DFT results

We ran hybrid DFT (HSE06) on ordered In$_{0.6}$Al$_{0.4}$P$_{0.6}$As$_{0.4}$ (R3m, No. 160) (at 6 GPa) and found that its lowest optical phonon at the zone centre (negative if imaginary) is 34.99 cm⁻¹.
When ordered Mg$_{0.8}$Cd$_{0.2}$S (R3m, No. 160) is calculated with TM, the hole mass (harmonic mean over directions) is 0.654 m_e.
We ran SevenNet-l3i5 (machine-learned potential) on Mn6Mo2W (Fmmm) and found that its energy of formation is 0.03 eV/atom.
We ran PBE0+SOC on SrCaNI (P-3m1, No. 164) (-1% biaxial strain in the (0001) plane) and found that its calculated smallest direct gap is 3.694 eV.
We ran BEEF-vdW on Ti3Au (P4/mmm) (+2% biaxial strain in the (001) plane) and found that its volume is 17.3 Å³/atom. Experimentally, unstrained Ti3Au (Pm-3m) has a volume of 17.83 Å³/atom (diffraction).
When ZnSnF6 (P312) is calculated with GW (G0W0@PBEsol), the calculated smallest direct gap is 7.758 eV.
We ran hybrid DFT (HSE06) on ScAuGaAl$_{4}$ (P4/mmm, No. 123) and found that its calculated band gap is 0.00 eV.
We ran DFT (PBEsol) on Zr$_{2}$PdSb$_{3}$ (P-4m2, No. 115) and found that its volume is 21.8 Å³/atom.
When PbZn$_{3}$S$_{2}$Se$_{2}$ (Cmm2, No. 35) is calculated with DFT (r2SCAN), the hole mass (harmonic mean over directions) is 0.773 m_e.
When ScPtCd (I4mm, No. 107) is calculated with AM05, the calculated band gap is 0.00 eV.
We ran hybrid DFT (HSE06) on SrZnTeO$_{5}$ (C2/c, No. 15) and found that its calculated smallest direct gap is 3.690 eV.
We ran optB88-vdW on SrPtP$_{2}$ (P2/m, No. 10) (on the lattice of SrPtAs2) and found that its density of states within about 0.2 eV of the Fermi level is 0.127 states/eV per atom.
When Si6CSn2Ge3 (C2) (+1.6% biaxial strain in the (001) plane) is calculated with BEEF-vdW, the volume is 21.8 Å³/atom.
When BaCa$_{2}$LaNi (P4/mmm, No. 123) is calculated with MS-B86bl, the density of states within about 0.2 eV of the Fermi level is 0.861 states/eV per atom.
When stannite Cu$_{2}$CdSnTe$_{4}$ is calculated with DFT (r2SCAN), the lattice constant a is 6.253 Å, the lattice constant c is 12.37 Å, the density is 5.962 g/cm³, the mean distance to the nearest neighbour is 2.644 Å, the shortest distance from Cu to its first shell of neighbours is 2.585 Å and the longest distance from Cu to its first shell of neighbours is 2.585 Å. Measurements on Cu2CdSnTe4 (I-42m) find a = 6.198, c = 12.256 Å (stannite, 300 K) and a density of 6.1318 g/cm³ (tetragonal, calculated from lattice parameters, X-ray diffraction).
We ran DFT (LDA) on Li$_{3}$VTe$_{4}$ (P-43m, No. 215) and found that its volume is 31.1 Å³/atom.